Q: What does HSE06 hybrid DFT give for potassium sodium lithium phosphide (KNaLiP) [No. 164]?
A: The calculated band-gap energy is 1.23 eV.

As measured, Rb2TeCl6 (Fm-3m) has an optical gap of 2.38 eV (300 K, diffuse reflectance).
Task: estimate the vdW-DF-cx result for vacancy-ordered double perovskite Rb2TeCl6 [Fm-3m].
Answer: calculated band-gap energy 2.50 eV

Experiment gives TlInS2 (C2/c) a band gap of 2.2 eV (indirect).
Q: What does GW (G₀W₀@r²SCAN) give for thallium indium disulfide-III (start: r²SCAN)?
A: The calculated band-gap energy is 1.10 eV.

Q: What does r2SCAN meta-GGA give for lithium copper hafnium selenide (LiCuHfSe$_{3}$) [No. 36]?
A: The calculated band-gap energy is 0.71 eV.

Q: What does DD-r²SCANH with spin-orbit coupling give for Li2CuVS4 [P-42m]?
A: The calculated band-gap energy is 3.19 eV.

Task: estimate the HSE06 hybrid DFT result for Tl2AgScCl6 [C2/m].
Answer: calculated band-gap energy 4.50 eV

Measurements on Nb1 O4 Sb1 (Pna21) find a band gap of 3.1 eV (powder, diffuse reflectance).
Task: estimate the HSE06 hybrid DFT result for Nb1 O4 Sb1 [No. 9].
Answer: calculated band-gap energy 3.55 eV

Task: estimate the HSE06 hybrid DFT result for SbOF3 [P-1].
Answer: calculated band-gap energy 4.42 eV

Q: What does DD-r²SCANH with spin-orbit coupling give for silver zirconium bromide (Ag$_{2}$ZrBr$_{6}$) [No. 163]?
A: The calculated band-gap energy is 3.40 eV.

Task: estimate the r2SCAN meta-GGA result for Sr(HCO$_{2}$)(OH) [No. 2].
Answer: calculated band-gap energy 5.09 eV

Q: What does HSE06 hybrid DFT give for Cl1 Ga6 P5 S1 [No. 31]?
A: The calculated band-gap energy is 2.37 eV.

Q: What does G0W0 with spin-orbit coupling give for Br2 Hg1 Li2 O1 [No. 36]?
A: The calculated band-gap energy is 4.83 eV.

Task: estimate the DD-r²SCANH with spin-orbit coupling result for Mg1 O4 Sb2 [No. 135].
Answer: calculated band-gap energy 4.13 eV

Experimentally, Cu2ZnGeSe4 (I-4) has a band gap of 1.38 eV (powder, diffuse reflectance).
Task: estimate the HSE06 hybrid DFT result for Cu2ZnGeSe4 [I-4].
Answer: calculated band-gap energy 1.09 eV

Q: What does r²SCAN+rVV10 give for zirconium antimonide (ZrSb) [No. 194]?
A: The calculated band-gap energy is 0.00 eV.

Task: estimate the r2SCAN meta-GGA result for thorium osmium carbide (ThOs$_{3}$C) [No. 221].
Answer: calculated band-gap energy 0.00 eV

Q: What does r2SCAN meta-GGA give for Nb1 S1 Se1 [No. 8]?
A: The calculated band-gap energy is 0.00 eV.

Experiment gives SbF3 (Ama2) an optical gap of 4.3 eV (UV-vis-NIR absorption edge).
Task: estimate the HSE06 hybrid DFT result for antimony trifluoride (SbF$_{3}$) [No. 160].
Answer: calculated band-gap energy 6.60 eV

As measured, CdS (F-43m) has a band gap of 2.5 eV (cubic, direct).
Task: estimate the HSE06 hybrid DFT result for zinc-blende CdS [F-43m].
Answer: calculated band-gap energy 2.10 eV

Q: What does r²SCAN+rVV10 give for Cl6 Cu1 Rb2 Sb1 [No. 225]?
A: The calculated band-gap energy is 0.82 eV.

Q: What does r2SCAN meta-GGA give for the Li-Ni-Sn compound Li$_{2}$Ni$_{6}$Sn$_{7}$ [No. 156]?
A: The calculated band-gap energy is 0.00 eV.

Q: What does HSE06 hybrid DFT give for lithium mercury sulfide (LiHgS) [No. 139]?
A: The calculated band-gap energy is 2.55 eV.

Task: estimate the r2SCAN meta-GGA result for calcium rhodium platinum boride (CaRh$_{2}$PtB$_{2}$) [No. 65].
Answer: calculated band-gap energy 0.00 eV

Task: estimate the r2SCAN meta-GGA result for zirconium lead selenide (Zr$_{5}$Pb$_{3}$Se) [No. 193].
Answer: calculated band-gap energy 0.00 eV